DFT results

WCoRu₃ [Cm] (+0.5% axial strain in the [001] direction) was studied in PBEsol, where its mean atomic volume equals 13 A^3/atom.
Within r2SCAN+D3(BJ)-ATM, Sc₂InS [R3̄m] (-1.5% axial strain in the [11̄00] direction) is found to have a mean atomic volume of 20 A^3/atom.
Within HSE06+BSE, Y4Al3GaO12 [P-1] is found to have an index of refraction at 589 nm (excitons included) of 2.041.
Within r2SCAN, SrPbNb₄O₁₂ [P2/m] is found to have a mean distance d_avg of the 10 nearest atoms from the Pb site of 2.788 Å.
Within SOGGA11, Ca₂PdH₄ [I4/mmm] is found to have a bulk modulus of 41 GPa.
CoCu [R3̄m] was studied in PBEsol, where its mean atomic volume equals 11 A^3/atom.
zinc carbodiimide (ZnCN₂) [P6₃/mmc] was studied in LAK, where its calculated band gap Eg equals 2.5 eV. Experimentally, ZnCN2 (I-42d) has a band gap of 4.32 eV (indirect gap).
KRuO₃ [P2₁/c] ((001) biaxial strain, ε = -0.5%) was studied in r2SCAN, where its mean atomic volume equals 19 A^3/atom.